DFT results

## α-rhombohedral B
GW (G0W0 from PBE) results
calculated direct band gap: 2.252 eV
experimental value: B (amorphous): smallest direct gap = 1.38 eV (film, from spectral dependence of imaginary permittivity, optical constants)

## CuPt-ordered In2PAs (R3m), -0.5% uniaxial strain along [0001]
PBEsol results
unit-cell parameter a: 4.235 Å
c lattice constant: 20.64 Å
D<sub>calc</sub>: 5.213 g/cc
average nearest-neighbor distance: 2.567 Å
minimum first-shell coordination distance d<sub>min</sub> of P: 2.543 Å
maximum distance from P to its first-shell neighbors: 2.572 Å

## cubic antiperovskite Ca3AuN
PBEsol results
electronic density of states near the Fermi level (within about 0.2 eV): 0.511 states/eV per atom
Hill-averaged shear modulus G<sub>H</sub>: 33.54 GPa
polycrystalline Young's modulus (Hill): 84.76 GPa
elastic stiffness constant C<sub>11</sub>: 120.2 GPa
elastic stiffness constant C<sub>12</sub>: 29.53 GPa
elastic stiffness constant C<sub>44</sub>: 27.36 GPa

## monoclinic AgPd<sub>2</sub>FeO<sub>4</sub> (C2/m)
PBEsol results
minimum first-shell coordination distance d<sub>min</sub> of Fe: 1.888 Å
maximum distance from Fe to its first-shell neighbors: 1.891 Å

## rhombohedral FeCr<sub>3</sub>S<sub>8</sub> (R-3)
MACE-MPA-0 (machine-learned potential) results
heat of formation: -0.46 eV/atom

## InP, [110] axis strained uniaxially by -0.75%
r²SCAN results
directional harmonic mean hole mass ⟨1/m<sub>h</sub>*⟩⁻¹: 0.166 m_e
strain energy: 0.434 meV atom⁻¹
tension-positive uniaxial stress: -0.709 GPa
experimental value: unstrained InP (F-43m): hole mass = 0.6 m_e (300 K)

## CuI, freestanding sheet
HSE06 results
E<sub>vac</sub> − E<sub>VBM</sub>: 5.53 eV

## monoclinic Cu<sub>2</sub>H<sub>2</sub>OS (Pm), (001)-plane biaxial strain: +1.6%, cell clamped out of plane
PBE results
remark: without LO-TO splitting
highest optical phonon frequency at Γ: 3617 cm⁻¹

## ε-Ag3Sn (Pmmn), +2.25% uniaxial strain along [100], other dimensions held
revPBE+D3(BJ) results
electronic density of states near the Fermi level (within about 0.2 eV): 0.283 states/eV per atom

## orthorhombic Nb<sub>2</sub>Ti<sub>6</sub>Si<sub>7</sub>Ge (Pmmm), pressure: 2 GPa
PBEsol results
calculated band gap E<sub>g</sub>: 0.00 eV

## cinnabar-type HgSe
LDA results
cell volume per atom: 24.2 Å3/atom
experimental value: HgSe (F-43m): volume = 28.07 Å³/atom (diffraction)

## NaLaZr2O6 (Cm)
MACE-MPA-0+D3(BJ) (machine-learned potential) results
heat of formation: -3.32 eV/atom

## cubic Laves phase GdRh<sub>2</sub>
r²SCAN results
electronic density of states near the Fermi level (within about 0.2 eV): 0.515 states/eV per atom
spin polarization near the Fermi level: 6.01 %
maximum local spin moment: 6.856 μB

## monoclinic Ga<sub>6</sub>AlInP<sub>8</sub> (Pm), [010] axis strained uniaxially by +1.6%
GFN1-xTB (tight binding) results
strain energy: 1.650 meV atom⁻¹
tension-positive uniaxial stress: 1.477 GPa

## trigonal HfZrMoN<sub>3</sub> (P3m1), -1.2% biaxial strain parallel to (0001)
MACE-MPA-0 (machine-learned potential) results
strain energy: 4.621 meV atom⁻¹
average in-plane stress (tensile positive): -5.458 GPa

## orthorhombic ScPb<sub>2</sub>TaO<sub>6</sub> (Amm2)
PBE results
cell volume per atom: 14.2 Å3/atom

## monoclinic HfVNb<sub>2</sub>N<sub>4</sub> (P2/m), +0.8% biaxial strain parallel to (100)
LDA results
electronic density of states near the Fermi level (within about 0.2 eV): 0.547 states/eV per atom
strain energy: 1.739 meV atom⁻¹
average in-plane stress (tensile positive): 3.681 GPa

## orthorhombic Ca<sub>3</sub>AsSb (Pmm2), +1% biaxial strain parallel to (001)
vdW-DF-cx results
cell volume per atom: 35.9 Å3/atom

## trigonal WMoS<sub>3</sub>Se (P3m1), (0001)-plane biaxial strain: +2.4%, cell clamped out of plane
LDA results
m<sub>e</sub>*: 0.36 m_e

## rhombohedral In<sub>2</sub>GaAlO<sub>6</sub> (R3), [0001] axis strained uniaxially by +2.25%
HSE06@PBE results
calculated direct band gap: 3.449 eV

## rhombohedral ordered PbS<sub>0.5</sub>Se<sub>0.5</sub> (R-3m)
SevenNet-0 (machine-learned potential) results
Hill-averaged shear modulus G<sub>H</sub>: 20.81 GPa
polycrystalline Young's modulus (Hill): 54.14 GPa
elastic stiffness constant C<sub>11</sub>: 72.29 GPa
elastic stiffness constant C<sub>12</sub>: 27.21 GPa
elastic stiffness constant C<sub>13</sub>: 37.09 GPa
elastic stiffness constant C<sub>33</sub>: 60.71 GPa

## monoclinic wolframite ScNbO<sub>4</sub>, +1% biaxial strain parallel to (001)
rSCAN results
strain energy: 1.855 meV atom⁻¹
average in-plane stress (tensile positive): 2.931 GPa

## rhombohedral SrPbO<sub>2</sub> (R-3m), pressure: 4 GPa
PET-MAD-S 1.6 (machine-learned potential) results
B<sub>0</sub>: 110 GPa

## wurtzite BP (P6<sub>3</sub>mc)
HSE06 results
calculated band gap E<sub>g</sub>: 1.67 eV
experimental value: BP (phase not stated): band gap = 2.1 eV (indirect, approximate)